Calculated properties

| Crystal | Space group | Method | Remark | Result | expt. |
|---|---|---|---|---|---|
| tetragonal Au2CrO4 | I41/amd | r²SCAN+U | - | magnetic moment 0.00 μB/atom | - |
| double perovskite Ba2MnWO6 | - | HSE06 | - | calculated band gap 3.32 eV | - |
| LiVF3 | R-3 | HSE06 | - | volume 11.0 Å³/atom | - |
| Sr5Cr4O9 | Amm2 | r²SCAN+U | - | mean altermagnetic splitting 0.000 eV; largest altermagnetic splitting 0.00 eV; spin polarisation of a current along its best direction 0.0 % | - |
| titanite-type CaSi2O5 | C2/c | r2SCAN | - | formation energy -3.12 eV/atom | CaSi2O5 (P-1): formation enthalpy -2483 kJ/mol (by high-temperature oxide melt calorimetry) |
| Li2ThSe3 | R-3 | rev-vdW-DF2 | - | formation energy -1.48 eV/atom | - |
| hexagonal DyCo3B2 | P6/mmm | PBE | - | volume 10.9 Å³/atom | volume 11.13 Å³/atom (diffraction) |
| rhombohedral RuRh3ZnAl3 | R-3m | r2SCAN | - | shear modulus 117 GPa; Young's modulus 297 GPa | - |
| triclinic N2S3O | P1 | r²SCAN+D4 | - | magnetic moment 0.00 μB/atom | - |
| cubic Ni2BeSi | Fm-3m | r2SCAN | - | formation energy -0.52 eV/atom | - |
| triclinic CoTiVS4 | P-1 | r2SCAN | - | magnetic moment 0.00 μB/atom | - |
| orthorhombic B2CS | Pna21 | r2SCAN | - | density 3.08 g/cm³; cohesive energy 5.96 eV/atom | - |
| tetragonal Cs2NaPdCl6 | I4/mmm | r²SCAN+rVV10 | - | density 3.70 g/cm³; energy above competing phases 6 meV/atom; cohesive energy 3.21 eV/atom | - |
| orthorhombic MgSiAs2 | C222 | r2SCAN | - | magnetic moment 0.00 μB/atom | - |
| rhombohedral Sm2Ni3Ge | R-3m | PBE | - | density 9.02 g/cm³; energy above competing phases 94 meV/atom; states at Fermi level 0.68 per eV per atom | - |
| hexagonal HfMn6Sn6 | P6/mmm | r2SCAN | - | magnetic moment 0.00 μB/atom | - |
| rhombohedral Na2SiTeO6 | R3 | r2SCAN | - | volume 11.4 Å³/atom | - |
| BaRuO3 | Cmcm | r²SCAN+rVV10 | - | magnetic moment 0.00 μB/atom | BaRuO3 (3C cubic perovskite, Pm-3m): saturation moment per atom 0.16 μB |
| rhombohedral Se | R-3m | PBE | - | calculated band gap 0.32 eV | Se (hexagonal, P3121): band gap 1.74 eV (300 K, direct) |
| Y3Br4 | P21/m | r²SCAN+rVV10 | the magnetic order is undecided | magnetic moment 0.00 μB/atom | - |
| tetragonal Rb2MnF4 | I-42m | r²SCAN+U | - | formation energy -2.83 eV/atom | - |
| tetragonal LaCoGeH | P4/nmm | r2SCAN | - | volume 16.2 Å³/atom | - |
| tetragonal Hg2InGa3Te8 | P-4 | a learned potential, harmonic, on a structure that the potential relaxed and DFT didn't | - | lowest optical phonon at Γ (negative if imaginary) by a learned potential 31 cm⁻¹; highest phonon at Γ without the LO shift by a learned potential 227 cm⁻¹; lowest phonon among the waves that double the cell (negative if imaginary) by a learned potential 24 cm⁻¹; most imaginary phonon (negative, or 0 if there is none) by a learned potential 0 cm⁻¹; top of the phonon spectrum by a learned potential 227 cm⁻¹; mean phonon frequency by a learned potential 115 cm⁻¹ | - |
| cubic WOsSn | F-43m | r2SCAN | - | volume 19.1 Å³/atom | - |
| triclinic V3O2(PO4) | P-1 | r²SCAN+rVV10 | - | largest atomic moment 1.87 μB; magnetisation 0.00 T; size of the spin polarisation at Fermi level 0.0 %; lead of parallel spins over the best other order -174 meV per magnetic atom | - |
| orthorhombic KMnRhS3 | Cmcm | r²SCAN, by a search for non-collinear orders | - | net moment with spins free to turn 0.00 μB per formula unit | - |
| orthorhombic RbMn4AsTe3 | Amm2 | r²SCAN+rVV10 | - | largest atomic moment 4.04 μB; magnetisation 0.00 T; lead of parallel spins over the best other order -382 meV per magnetic atom | - |
| orthorhombic ZnSO4 | C2221 | PBE | - | formation energy -1.40 eV/atom | ZnSO4 (Pnma): formation enthalpy -983 kJ/mol (298 K) |
| orthorhombic Rb2Te2 | Cmmm | HSE06 | - | calculated least direct gap 1.11 eV | - |
| orthorhombic DyCuGe2 | Cmcm | r2SCAN | 4f moments left out | magnetic moment 0.00 μB/atom | - |
| triclinic CuOsF6 | P-1 | HSE06 | - | calculated band gap 1.84 eV | - |
| cubic MgHfH6 | Pm-3 | PBE | - | volume 6.8 Å³/atom | - |